Calculated properties

Nd2Te3O12 in P-3m1 by r2SCAN meta-GGA (remark: 4f moments left out) -> net moment 0.00 μB/atom
Ta4Ag3Al4C2 in No. 160 by r2SCAN meta-GGA -> energy of formation -0.37 eV/atom
PdNb9S16 in No. 164 by r2SCAN meta-GGA -> volume 18.7 Å³/atom
Sr23AgW7ReO48 in No. 2 by r2SCANh -> density 6.20 g/cm³
Ta7S2 in No. 139 by r2SCAN+rVV10 -> volume 17.3 Å³/atom
Mg13InTe7Se7 in P1, (001) surface by r2SCAN meta-GGA -> surface energy 0.53 J/m2
Ni5Be6 in No. 71, (100) facet, spin polarization neglected by r2SCAN meta-GGA -> surface energy 2.35 J/m2
Li14Pt5B10C10 in No. 166, (0001) facet by r2SCAN+D4 -> work function 6.34 eV
Ca3Y3ScAl6Sn3O24 in No. 167 by r2SCAN+rVV10 -> energy of formation -3.24 eV/atom
CuTe in P-3m1, no spin by optB86b-vdW -> energy of formation -0.01 eV/atom; vs measured: CuTe (Pmmn): formation enthalpy -23.5 kJ/mol (give or take 0.016, at 298 K, from the electromotive force of cells)
YScN2 in No. 166 by the study of doping limits (r2SCAN, against HSE06's band edges) -> n-type doping limit below the conduction-band bottom -2.22 eV, p-type doping limit above the valence-band top 0.02 eV, lower doping limit -2.22 eV
CsTi28B32O8N8 in No. 166 by r2SCAN+rVV10 -> energy of formation -1.65 eV/atom
Fe7In(P2O7)4 in P1 by r2SCAN+U -> calculated band gap 0.96 eV
Mg3WN4 in I-43m by HSE06 hybrid DFT -> volume 10.1 Å³/atom
InAlS2 in P63mc by evGW0 -> calculated band gap 2.67 eV
aluminum monotelluride (AlTe) in No. 12 by r2SCAN+rVV10 -> calculated band gap 1.20 eV
Li2Al2W3TeO16 in No. 3 by r2SCAN meta-GGA -> shear modulus 70 GPa, Young's modulus 182 GPa
Mn2Ga9 in P21/c by r2SCAN meta-GGA -> density 6.58 g/cm³, energy above competing phases 103 meV/atom, cohesive energy 2.93 eV/atom, states at Fermi level 0.32 per eV per atom
lithium tetrachlorocuprate (Li2CuCl4) in No. 74 by r2SCAN+rVV10 -> density 2.75 g/cm³, energy above competing phases 86 meV/atom, cohesive energy 3.28 eV/atom
LiTa3Os4 in No. 229 by r2SCAN meta-GGA -> shear modulus 148 GPa, Young's modulus 376 GPa
Hf2GaN in No. 194 by HSE06 hybrid DFT -> calculated band gap 0.00 eV
CrICl in No. 59, (013) facet by r2SCAN+rVV10 -> surface energy 0.14 J/m2
AgSi2P3 in No. 9 by HSE06 with spin-orbit coupling -> calculated band gap 0.87 eV
CsInO2 in No. 33 by r2SCAN meta-GGA -> calculated least direct gap 2.54 eV, calculated band gap with spin-orbit coupling 2.53 eV